## cubic perovskite BaMoO3 (Pm-3m)
AM05 results
density of states N(E) averaged over approximately EF ± 0.2 eV: 0.364 states/eV per atom

## D022 VPd3 (I4/mmm)
GGA-PBE results
density of states N(E) averaged over approximately EF ± 0.2 eV: 0.825 states/eV per atom
mean carrier speed at the Fermi energy: 2.950 10⁵ m/s
spin polarization P close to the Fermi level: 27.69 %
highest spin magnetic moment among all atomic sites: 0.461 μ_B

## B1 lanthanum arsenide, biaxial ε∥ = -0.5%, (110) plane
PBE+D4 results
remark: doubtful
density of states N(E) averaged over approximately EF ± 0.2 eV: 0.116 states/eV per atom

## Nb2TiCN2 (P3m1)
LDA+SOC results
density of states N(E) averaged over approximately EF ± 0.2 eV: 0.461 states/eV per atom

## SiC (P63/mmc)
r²SCAN results
density of states N(E) averaged over approximately EF ± 0.2 eV: 0.095 states/eV per atom

## Pb2Si3Ge5 (I-4m2), on the lattice of Sn2Si3Ge5
rev-vdW-DF2 results
density of states N(E) averaged over approximately EF ± 0.2 eV: 0.071 states/eV per atom

## rock-salt ytterbium monoselenide (Fm-3m)
GGA-PBE results
remark: 4f levels left out
density of states N(E) averaged over approximately EF ± 0.2 eV: 0.696 states/eV per atom
mean carrier speed at the Fermi energy: 1.208 10⁵ m/s

## SnMoSe4 (P2/m)
rev-vdW-DF2 results
density of states N(E) averaged over approximately EF ± 0.2 eV: 0.572 states/eV per atom

## Mo2N (R-3m)
TPSS results
density of states N(E) averaged over approximately EF ± 0.2 eV: 0.560 states/eV per atom
mean carrier speed at the Fermi energy: 4.011 10⁵ m/s

## SnCuO2 (P4mm), in the CdSnO2 lattice
LDA results
density of states N(E) averaged over approximately EF ± 0.2 eV: 0.434 states/eV per atom
mean carrier speed at the Fermi energy: 3.181 10⁵ m/s

## tetragonal Ni2BaAs2, +1.5% [001] uniaxial strain
GGA-PBEsol results
density of states N(E) averaged over approximately EF ± 0.2 eV: 0.788 states/eV per atom
E(ε) − E(0): 0.506 meV per atom
σ_uniaxial (tensile > 0): 0.490 GPa

## D03 GaFe3, in the Fe3Al lattice
GGA-PBEsol results
density of states N(E) averaged over approximately EF ± 0.2 eV: 0.903 states/eV per atom
mean carrier speed at the Fermi energy: 2.546 10⁵ m/s
spin polarization P close to the Fermi level: -42.58 %
highest spin magnetic moment among all atomic sites: 2.426 μ_B
experiment: unstrained GaFe3 (Fm-3m): ordered moment = 2.5 μB (for Fe)